Computed values

ordered Bi2Te1.5Se1.5 (Pmn21, orthorhombic), ISPIN = 1 by r2SCAN+rVV10 => volume per atom 31.9 Å3/atom
NbOBr2 (C2) by r2SCAN+rVV10 => volume per atom 22.8 Å3/atom
KRuO3 (R-3c, rhombohedral) by r2SCAN+rVV10 => volume per atom 14.3 Å3/atom
Na2ZnO2 (P21/c, monoclinic) by DFT-r2SCAN => volume per atom 12.9 Å3/atom
PmCuGe (P-6m2, hexagonal) by DFT-r2SCAN => volume per atom 20.6 Å3/atom
K3AgS2 (P42/mcm, tetragonal) by HSEsol => volume per atom 30.5 Å3/atom
LaF3 (P63/mmc, hexagonal) by r2SCAN+rVV10 => volume per atom 13.6 Å3/atom [experiment: volume = 13.70 Å³/atom (diffraction)]
AuSbF8 (P-1, triclinic) by r2SCAN+D4 => volume per atom 15.0 Å3/atom